Compound & Symmetry & Functional & Remark & Heat of formation [eV/atom] & measured \\
\hline
zinc-blende cadmium monosulfide & No. 216 & SevenNet-0+D3(BJ) (machine-learned potential) & - & -0.68 & formation enthalpy = -147.6 kJ/mol (powder, 298 K, oxide melt drop solution calorimetry) \\
InGaNAs & No. 8 & MACE-MPA-0+D3(BJ) (machine-learned potential) & - & -0.06 & - \\
BaVFeO$_{4}$ & No. 8 & PBE+U & - & -2.40 & - \\
RuMn$_{3}$S$_{8}$ & No. 148 & DFT (r2SCAN) & doubtful: it includes the strain energy of another functional's geometry & -0.55 & - \\
Fe$_{4}$TeSeO$_{12}$ & No. 65 & RPBE & doubtful: it includes the strain energy of another functional's geometry & -0.79 & - \\
V$_{3}$Ga$_{2}$N & No. 213 & TPSS & doubtful: it includes the strain energy of another functional's geometry & -0.66 & - \\
GeSn2C3 & C2/m & DFT (PBEsol) & - & 0.87 & - \\
Co$_{2}$HfV$_{2}$ & No. 139 & DFT (PBE) & doubtful: it includes the strain energy of another functional's geometry & 0.08 & - \\